formula & symmetry & system & expt. & theory & remark & result \\
\hline
Sn3GeSe8 & P2/m & +1% uniaxial strain along [100] & - & PBE+D3(BJ) & - & volume per atom 24.8 Å^3/atom \\
CdCrSe₂ & R3m, #160 & - & - & r2SCAN & - & net magnetic moment μ 1.00 μB per atom \\
CoGa & Pm-3m & on the lattice of CoFe & - & PBEsol & - & theoretical VBM–CBM gap 0.00 eV \\
Li₂NiAlO₄ & C2/m, #12 & (001)-plane biaxial strain: +3% & - & PBEsol & - & volume per atom 8.5 Å^3/atom \\
α-Ti & - & - & plasma energy = 2.52 eV (Drude fit by eye to infrared optical constants) & PBEsol & - & DOS within ~0.2 eV of EF 1.058 states/eV per atom; direction-averaged Drude plasma frequency 3.927 eV; Drude ħω_p (ab-plane component) 3.873 eV; bare c-axis plasma frequency ωp,c 4.033 eV; product of resistivity and electron mean free path, averaged over directions 11.39 10⁻¹⁶ Ω m²; in-plane ρλ product 12.51 10⁻¹⁶ Ω m² \\
MoReS4 & - & sheet & - & PBE & - & E_vac − EF 4.46 eV \\
ordered Sn₀.₅Si₀.₅O₂ & P321, #150 & - & - & LDA & - & directionally averaged hole effective mass (harmonic mean) 1.403 mₑ \\
GeTe & Ibam, #72 & - & - & r2SCAN & doubtful: it includes the strain energy of another functional's geometry & energy relative to the rock-salt phase 79.21 meV/atom \\
YMn₆Sn₆ & P6/mmm, #191 & -1.2% axial strain in the [0001] direction & unstrained YMn6Sn6 (P6/mmm): ordered moment = 2.26 μB (single crystal, for Mn, 3 K, saturation magnetization per Mn) & WC & - & DOS within ~0.4 eV of EF 0.590 states/eV per atom; spin polarization near EF -15.18 %; maximum local spin moment 2.320 μB \\
TlCu₄S₃ & P4/mmm, #123 & - & a = 3.894 Å (300 K, powder X-ray diffraction) & r2SCAN & - & crystal density 6.592 g/cm3; average distance from each atom to its closest neighbor 2.443 angstrom; unit-cell parameter a 3.854 angstrom; cell parameter along the c axis 9.409 angstrom; average distance from the Tl site to its 20 nearest neighbors 3.614 angstrom \\
rock-salt TiN & Fm-3m & - & - & PBE & - & DOS within ~0.2 eV of EF 0.407 states/eV per atom; ⟨vF⟩ 7.258 10⁵ m/s \\
SiO2 & P6222 & - & SiO2 (P42/mnm): optical gap = 8.75 eV (single crystal, 290 K, optical absorption threshold) & PBEsol & - & theoretical min. direct gap 5.804 eV \\
ordered Mg₀.₅Zn₀.₅Se & R3m, #160 & - & - & GLLB-SC & - & theoretical min. direct gap 2.961 eV \\
Sc5AlN6 & C2/m & - & - & PBE & - & unit-cell parameter a 13.76 angstrom; lattice parameter b 3.152 angstrom; cell parameter along the c axis 6.295 angstrom; crystal density 4.196 g/cm3; average distance from each atom to its closest neighbor 2.194 angstrom; interaxial angle β in the conventional cell 103.2 deg \\
IrCuAl & F4̄3m, #216 & - & - & PET-OMat-S (machine-learned potential) & - & speed of sound (longitudinal, polycrystalline) 4.003 km s⁻¹; polycrystalline shear wave velocity 0.557 km s⁻¹; Debye temperature (elastic) 76.32 K \\
Ga₄P₃N & P4̄3m, #215 & - & - & PBEsol & - & enthalpy of formation -0.31 eV atom⁻¹ \\
CrFeZnIn & P4mm & - & - & SevenNet-0 (machine-learned potential) & - & volume per atom 14.9 Å^3/atom \\
cubic SrTiO₃ & Pm3̄m, #221 & +2% strain along the [110] axis, no transverse cell relaxation & unstrained SrTiO3 (cubic perovskite, Pm-3m): highest zone-centre phonon = 546 cm⁻¹ (earlier experimental reports) & r2SCAN+rVV10 & without LO-TO splitting & highest-frequency Γ mode without LO–TO splitting 531 cm-1 \\
La2FeAlO6 & P4/mmm & at 1.5 GPa & - & PBE & - & DOS within ~0.2 eV of EF 0.273 states/eV per atom; spin polarization near EF -57.62 % \\
TiGe & P6₃mc, #186 & in the SnGe lattice & - & PBE & - & C11 40.45 GPa; C12 22.87 GPa; C13 22.78 GPa; C33 16.57 GPa; C44 11.08 GPa \\
MgSnN₂ & R3m, #160 & +2% axial strain in the [0001] direction & - & SevenNet-0+D3(BJ) (machine-learned potential) & without LO-TO splitting & highest-frequency Γ mode without LO–TO splitting 633 cm-1 \\
Sr₂ScAsO₆ & P4/mmm, #123 & - & - & PET-OMAD-S (machine-learned potential) & - & C44 67.74 GPa \\
Pb2FeNbO6 & Pmm2 & spins ferromagnetic & PbNb0.5Fe0.5O3 (alloy, rhombohedral perovskite, R3m): density = 8.47 g/cm³ (ceramic, 298 K, X-ray density, X-ray diffraction) & PBEsol & - & unit-cell parameter a 3.941 angstrom; lattice parameter b 7.905 angstrom; cell parameter along the c axis 3.973 angstrom; crystal density 8.842 g/cm3; average distance from each atom to its closest neighbor 2.065 angstrom \\
ordered ReSe₁.₂₅Te₀.₇₅ & P3m1, #156 & - & - & PBE+D3(BJ) & - & crystal density 10.07 g/cm3; average distance from each atom to its closest neighbor 2.583 angstrom; unit-cell parameter a 3.351 angstrom; cell parameter along the c axis 25.81 angstrom; average distance from the Re site to its 6 nearest neighbors 2.594 angstrom \\
Fe₂CoMnNi₄ & Pmmm, #47 & - & - & SevenNet-0 (machine-learned potential) & - & isotropic shear modulus μ (Hill approximation) 51.78 GPa; Hill-averaged Young's modulus 137.8 GPa; Hill-averaged Poisson ratio 0.330; speed of sound (longitudinal, polycrystalline) 4.918 km s⁻¹; polycrystalline shear wave velocity 2.475 km s⁻¹; Debye temperature (elastic) 368.2 K \\
ZnSO₄ & F4̄3m, #216 & at a pressure of 6 GPa & - & PET-OMat-S (machine-learned potential) & without LO-TO splitting & highest-frequency Γ mode without LO–TO splitting 1191 cm-1 \\
InTe & - & sheet & - & PET-OMAD-S (machine-learned potential) & - & mean in-plane stiffness (2D Young's modulus) 15.31 N/m \\
TiMo₃N₄ & P2/m, #10 & (100)-plane biaxial strain: -1.6% & - & PBEsol & - & DOS within ~0.2 eV of EF 0.411 states/eV per atom; E_strain 12.28 meV/atom; average in-plane stress (σxx + σyy)/2 (tensile > 0) -12.71 GPa \\
Ba₂ZrSnO₆ & P4/mmm, #123 & - & BaZr0.5Sn0.5O3 (alloy, Pm-3m): band gap = 4.2 eV (UV-vis diffuse reflectance at room temperature) & HSE06@PBE & - & theoretical min. direct gap 5.846 eV \\
TiMoN2 & P-6m2 & +2.4% uniaxial strain along [1-100] & - & PET-OMat-S (machine-learned potential) & - & volume per atom 9.9 Å^3/atom \\
MgCdCr₄Se₈ & F4̄3m, #216 & AFM stacking of FM (001) layers & - & PBE & - & net magnetic moment μ 0.00 μB per atom \\
HfZrTiTe₆ & P3m1, #156 & (0001)-plane biaxial strain: +0.75% & - & optB88-vdW & - & DOS within ~0.2 eV of EF 0.342 states/eV per atom; E_strain 0.900 meV/atom; average in-plane stress (σxx + σyy)/2 (tensile > 0) 0.666 GPa \\